Calculated properties

Within HSE06, CaO (space group P63/mmc, No. 194) is found to have a calculated minimum direct band gap of 5.42 eV, a mass per unit volume of 3.37 g/cm³ and an energy relative to the most stable decomposition products of 72 meV atom⁻¹. As measured, CaO (Fm-3m) has a smallest direct gap of 7.08 eV (assigned to Γ though others put the least direct gap at X, at an unstated temperature). As measured, CaO (lime, cubic, Fm-3m) has a density of 3.32 g/cm³.
PbSbTeSeI (space group Pnma, No. 62) was studied in HSE06, where its calculated minimum direct band gap equals 1.69 eV.
Within HSE06+D3, beta-GaSe is found to have a calculated minimum direct band gap of 1.82 eV, a calculated SOC-corrected band gap of 1.73 eV, a mass per unit volume of 5.21 g/cm³ and an energy relative to the most stable decomposition products of -84 meV atom⁻¹. In the lab, it shows a smallest direct gap of 1.97 eV (powder, diffuse reflectance), a band gap of 2.0 eV and a density of 5.03 g/cm³ (hexagonal).
Within HSE06, Zn3Cs2Se4 (space group Ibam, No. 72) is found to have a calculated minimum direct band gap of 3.38 eV and a calculated SOC-corrected band gap of 3.24 eV.
Within HSE06, spinel Ga2ZnO4 is found to have a calculated minimum direct band gap of 4.61 eV and a calculated SOC-corrected band gap of 4.40 eV.
Within HSE06, SnAsBr (space group I41/a, No. 88) is found to have a calculated minimum direct band gap of 1.61 eV.
Within HSE06, VAlLi3S4 (space group P21/m, No. 11) is found to have a calculated minimum direct band gap of 3.39 eV.
HgBa2Se2 (space group P42/mcm, No. 132) was studied in HSE06, where its calculated minimum direct band gap equals 1.75 eV and its calculated SOC-corrected band gap equals 1.56 eV.
Zr5O6S4 (space group I4/mmm, No. 139) was studied in HSE06, where its calculated minimum direct band gap equals 1.90 eV, its calculated SOC-corrected band gap equals 1.84 eV, its mass per unit volume equals 5.78 g/cm³ and its energy relative to the most stable decomposition products equals 33 meV atom⁻¹.
Within HSE06, WOS (space group R3m) is found to have a calculated minimum direct band gap of 2.68 eV.
perovskite HfCaO3 was studied in HSE06, where its calculated minimum direct band gap equals 6.15 eV.
Within HSE06, PbLaBiO6 (space group P312) is found to have a calculated minimum direct band gap of 3.15 eV.
Al2ZnS4 (space group I-4, No. 82) was studied in r2SCAN, where its calculated minimum direct band gap equals 3.76 eV.
Within HSEsol, Cu2BaO4 (space group Imma, No. 74) is found to have a calculated minimum direct band gap of 3.29 eV, a mass per unit volume of 5.13 g/cm³ and an energy relative to the most stable decomposition products of 49 meV atom⁻¹.
Within HSE06, Sn2Ca8Te9 (space group R-3m, No. 166) is found to have a calculated minimum direct band gap of 0.56 eV and a calculated SOC-corrected band gap of 0.31 eV.
NaPaSb2 (space group R-3m) was studied in HSE06, where its calculated minimum direct band gap equals 1.48 eV and its calculated SOC-corrected band gap equals 1.20 eV.
ReCu2Cl6 (space group P-3, No. 147) was studied in r2SCAN, where its calculated minimum direct band gap equals 1.11 eV and its calculated SOC-corrected band gap equals 0.93 eV.
Within HSE06, CdF2 (space group P42/mnm) is found to have a calculated minimum direct band gap of 4.97 eV. Experimentally, CdF2 (Fm-3m) has a smallest direct gap of 8.7 eV.
ordered Cs0.5K0.5Au (space group Pmmn, No. 59) was studied in HSE06, where its calculated minimum direct band gap equals 0.26 eV and its calculated SOC-corrected band gap equals 0.23 eV.
HfSeS (space group P3m1, No. 156) was studied in HSE06, where its calculated minimum direct band gap equals 2.48 eV and its calculated SOC-corrected band gap equals 1.37 eV.
Within HSE06, Sr2WO6 (space group P21/c, No. 14) is found to have a calculated minimum direct band gap of 4.59 eV, a calculated SOC-corrected band gap of 4.58 eV, a mass per unit volume of 5.13 g/cm³ and an energy relative to the most stable decomposition products of 59 meV atom⁻¹.
Bi2TeO6 (space group P212121, No. 19) was studied in HSE06, where its calculated minimum direct band gap equals 3.77 eV and its mass per unit volume equals 7.95 g/cm³.
Li3BN2 (space group P42/mnm) was studied in r2SCAN, where its calculated minimum direct band gap equals 4.59 eV.
Ca6Lu2O9 (space group P-3m1) was studied in HSE06, where its calculated minimum direct band gap equals 5.61 eV.
Within HSE06, WTeSe (space group R3m, No. 160) is found to have a calculated minimum direct band gap of 1.78 eV and a calculated SOC-corrected band gap of 1.10 eV.
Within HSE06, garnet-type Sc2Cd3Ge3O12 is found to have a calculated minimum direct band gap of 4.22 eV.
Within r2SCANh, Sr11Sb4Te5 (space group Cc, No. 9) is found to have a calculated minimum direct band gap of 2.32 eV, a calculated SOC-corrected band gap of 2.12 eV, a mass per unit volume of 4.69 g/cm³ and an energy relative to the most stable decomposition products of 44 meV atom⁻¹.
Li2GaBS4 (space group I-4) was studied in HSE06, where its calculated minimum direct band gap equals 4.04 eV, its calculated SOC-corrected band gap equals 4.03 eV, its mass per unit volume equals 2.66 g/cm³ and its energy relative to the most stable decomposition products equals 19 meV atom⁻¹.
ordered Cd0.5Zn0.5GeAs2 (space group I-4, No. 82) was studied in HSE06, where its calculated minimum direct band gap equals 0.71 eV and its calculated SOC-corrected band gap equals 0.62 eV.
VCuCs2Se4 (space group Fddd, No. 70) was studied in HSE06, where its calculated minimum direct band gap equals 2.32 eV and its calculated SOC-corrected band gap equals 1.95 eV.
Within HSE06, KBa2La2B3O9Te (space group C2221, No. 20) is found to have a calculated minimum direct band gap of 3.84 eV.
Sn3SrF12 (space group C2, No. 5) was studied in HSE06, where its calculated minimum direct band gap equals 5.45 eV and its calculated SOC-corrected band gap equals 4.99 eV.